At the DFT (r2SCAN) level, ordered BeS0.5Te0.5 (No. 122) (+3.6% equibiaxial strain in (001)) (remark: without LO-TO splitting) shows a highest Γ-point phonon frequency of 557 1/cm. At the hybrid DFT (HSE06) level, Co2GeMn (No. 225) (remark: without LO-TO splitting) shows a highest Γ-point phonon frequency of 279 1/cm. Experiment gives unstrained SiO2 (rutile (stishovite), P42/mnm) a highest zone-centre phonon of 967 cm⁻¹ (Raman scattering). According to DFT (r2SCAN), coesite (silicon dioxide) (+0.5% equibiaxial strain in (010)) (remark: without LO-TO splitting) has a highest Γ-point phonon frequency of 1222 1/cm. At the DFT (PBEsol) level, La2MgPt2 (No. 71) (remark: without LO-TO splitting) shows a highest Γ-point phonon frequency of 272 1/cm. At the SevenNet-l3i5 (machine-learned potential) level, Fe2PdPt (No. 123) (+0.8% equibiaxial strain in (001)) (remark: without LO-TO splitting) shows a highest Γ-point phonon frequency of 205 1/cm. At the HSEsol level, CuSi (No. 71) (remark: without LO-TO splitting) shows a highest Γ-point phonon frequency of 437 1/cm. According to r2SCAN+rVV10, CuO4Sn3 (No. 25) (remark: without LO-TO splitting) has a highest Γ-point phonon frequency of 549 1/cm. According to DFT (LDA), InSn2Y (No. 123) (remark: without LO-TO splitting) has a highest Γ-point phonon frequency of 165 1/cm. According to hybrid DFT (HSE06), ScZrRhCu (F-43m) (remark: without LO-TO splitting) has a highest Γ-point phonon frequency of 234 1/cm. According to DFT (r2SCAN), Ge2MgPtSr (No. 119) (+1.5% equibiaxial strain in (001)) (remark: without LO-TO splitting) has a highest Γ-point phonon frequency of 285 1/cm. When unstrained CuInO2 (3-layer polytype, R-3m) is measured, the highest zone-centre phonon is 678 cm⁻¹ (powder, Raman). At the HISS level, CuInO2 (copper indium oxide) (No. 166) (cell parameters taken from CuTlO2) (remark: without LO-TO splitting) shows a highest Γ-point phonon frequency of 638 1/cm. At the DFT (r2SCAN) level, Ga4In2PSb5 (No. 156) (remark: without LO-TO splitting) shows a highest Γ-point phonon frequency of 342 1/cm. At the hybrid DFT (HSE06) level, CaHfPt2 (P4/mmm) (remark: without LO-TO splitting) shows a highest Γ-point phonon frequency of 197 1/cm. According to DFT (r2SCAN), Al2AsO8P (No. 65) (strained +2.4% in shear between [001] and [100]) (remark: without LO-TO splitting) has a highest Γ-point phonon frequency of 896 1/cm. At the PET-OMAD-S+D3(BJ) (machine-learned potential) level, Ba2La4O7S (No. 160) (+1.5% equibiaxial strain in (0001)) (remark: without LO-TO splitting) shows a highest Γ-point phonon frequency of 482 1/cm. According to GFN1-xTB (tight binding), CGeSi10 (No. 156) (ε_biax = -3% in the (0001) plane, all other strains zero) (remark: without LO-TO splitting) has a highest Γ-point phonon frequency of 656 1/cm.